Computed values

Crystal, Symmetry, lab value, Method, Electron-phonon coupling parameter λel-ph
rhombohedral Mo3Re, R-3m, "Mo0.75Re0.25 (alloy, Im-3m): electron–phonon coupling constant = 0.742 (by McMillan's formula, McMillan formula)", linear response in PBEsol, 0.99
LuMgIn2, Cmcm, -, linear response in PBEsol, 0.36
hexagonal K2Be3As3, P-62m, -, linear response in PBEsol, 0.65
RaRu2Sb2, I4/mmm, -, linear response in PBEsol, 0.22
LuScS2, Pmmn, -, linear response in PBEsol, 0.78
hexagonal Mg3Ga2Al4, P-62m, -, linear response in PBEsol, 0.39
WP2, C2/m, -, linear response in PBEsol, 0.33
tetragonal Hf4PtAg, P4/mmm, -, linear response in PBEsol, 0.41
hexagonal SrGaSi, P-6m2, -, linear response in PBEsol, 1.90
Ni3N, P6322, -, linear response in PBEsol, 0.26
NaCl-type PaAs, -, -, linear response in PBEsol, 0.07
trigonal LiCoNbSe4, P3m1, -, linear response in PBEsol, 0.93
tetragonal LaRePO, P4/nmm, -, linear response in PBEsol, 0.77
cubic ReBe4Si, F-43m, -, linear response in PBEsol, 0.66
Zr2Ta3Al, R-3c, -, linear response in r²SCAN, 0.87
rhombohedral CaLa3P2Se2, R-3m, -, linear response in PBEsol, 0.13